Calculated properties

1. Ca2IrCuN2 (Pmmm, #47): MACE-MPA-0 (machine-learned potential) Hill-averaged shear modulus GH 40.71 GPa, Young's modulus (Voigt–Reuss–Hill average) 104.1 GPa, ν_VRH 0.279, longitudinal sound velocity vl (polycrystalline) 4.609 km s⁻¹, aggregate shear-wave velocity VS 2.553 km s⁻¹, Debye temperature (elastic) 335.1 K
2. Hg3S2Se (Pmn2_1, #31): PBEsol lowest optical phonon frequency at Γ (imaginary shown as negative) 18.94 cm^-1, mean κ_lat (T = 300 K) 0.871 W/m-K, direction-averaged lattice contribution to the thermal conductivity at room temperature with every element isotopically pure 0.873 W/m-K
3. Fe5Ru (Cmmm, #65): r2SCAN density of states N(E) averaged over approximately EF ± 0.2 eV 0.859 states/eV per atom, spin polarisation near the Fermi level -25.53 %, largest on-site spin moment 2.913 Bohr magnetons
4. Na2AsH (I4mm, #107): PBEsol hole eff. mass (directional harmonic avg.) 0.325 m_0, Hill-averaged shear modulus GH 10.73 GPa, Young's modulus (Voigt–Reuss–Hill average) 27.33 GPa, elastic tensor component C11 46.59 GPa, elastic tensor component C12 7.67 GPa
5. Rb3K3Hg3Te2Se (Imm2, #44), at 1 GPa: PBEsol (remark: without LO-TO splitting) highest optical phonon frequency at Γ 125 cm^-1
6. magnesium telluride (R-3m, #166), +2% strain applied along the [11-20] axis: LDA calculated smallest valence-to-conduction band gap at the same k-point 1.960 eV [lab value: unstrained MgTe (F-43m): band gap 3.5 eV (quoted in the Experimental column of Table 1)]
7. dititanium nitride (R-3m, #166): HSE06 lowest optical phonon frequency at Γ (imaginary shown as negative) 230.4 cm^-1
8. K2NaAuF6 (Fm-3m): PBEsol volume 15.9 A^3/atom
9. baddeleyite-type titanium dioxide (P2_1/c, #14), [100]–[010] shear strain: +1.5%: r2SCAN average nearest-neighbor distance ⟨dNN⟩ 1.906 Å, d_min(O–first shell) 1.857 Å, longest O–neighbour distance in the first coordination sphere 2.235 Å
10. CoPd5GeSi2 (Amm2, #38): r2SCAN volume 14.0 A^3/atom
11. SrCa2LaNi (P4/mmm, #123): PBEsol ΔEf -0.06 eV per atom
12. CuAg2Sn (I4/mmm, #139): PBEsol density of states N(E) averaged over approximately EF ± 0.2 eV 0.279 states/eV per atom, Hill-averaged shear modulus GH 18.79 GPa, Young's modulus (Voigt–Reuss–Hill average) 53.23 GPa, elastic tensor component C11 121.0 GPa, elastic tensor component C12 113.6 GPa, elastic tensor component C13 89.23 GPa
13. Ag2CdSiSe2Te2 (C2, #5): SevenNet-0+D3(BJ) (machine-learned potential) Hill-averaged shear modulus GH 6.07 GPa, Young's modulus (Voigt–Reuss–Hill average) 17.22 GPa, ν_VRH 0.418, longitudinal sound velocity vl (polycrystalline) 2.731 km s⁻¹, aggregate shear-wave velocity VS 1.024 km s⁻¹, Debye temperature (elastic) 114.5 K
14. Mg6TeS5 (Pm): r2SCAN+D3(BJ) (remark: doubtful: it includes the strain energy of another functional's geometry) ΔEf -1.56 eV per atom
15. SrCoO6Cl (P312, #149): r2SCAN ΔEf -0.86 eV per atom
16. TiW2Co (Imm2, #44): optB88-vdW density of states N(E) averaged over approximately EF ± 0.2 eV 1.018 states/eV per atom, average Fermi velocity 2.777 10⁵ m/s, spin polarisation near the Fermi level -7.43 %, largest on-site spin moment 1.078 Bohr magnetons
17. nickel gallate (P-3m1, #164): rVV10 density of states N(E) averaged over approximately EF ± 0.2 eV 0.167 states/eV per atom, spin polarisation near the Fermi level 83.44 %, Hill-averaged shear modulus GH 47.77 GPa, Young's modulus (Voigt–Reuss–Hill average) 124.5 GPa, elastic tensor component C11 243.3 GPa, elastic tensor component C12 112.8 GPa
18. InAlTeS2 (Cm, #8): r2SCAN+rVV10 (remark: doubtful) hole eff. mass (directional harmonic avg.) 2.596 m_0
19. ordered Hf0.5Ti0.5Ir3 (Fm-3m, #225): PET-MAD-S 1.6 (machine-learned potential) ΔEf -0.80 eV per atom
20. Ga2SiS (I-42d, #122), uniaxial [100] strain of +2%, laterally clamped: PBEsol lowest optical phonon frequency at Γ (imaginary shown as negative) 78.85 cm^-1
21. LuNbSi (P4/nmm, #129): r2SCAN ΔEf -0.69 eV per atom
22. Ca2LaC2 (R-3m, #166), constrained to the Ca2LaN2 lattice: rVV10 density of states N(E) averaged over approximately EF ± 0.2 eV 1.523 states/eV per atom
23. beta-molybdenum monoboride: r2SCAN volume 10.3 A^3/atom [lab value: MoB (I41/amd): volume 10.23 Å³/atom (diffraction)]
24. Ti4Pt4Sn3Si (Pmm2, #25): r2SCAN ΔEf -0.96 eV per atom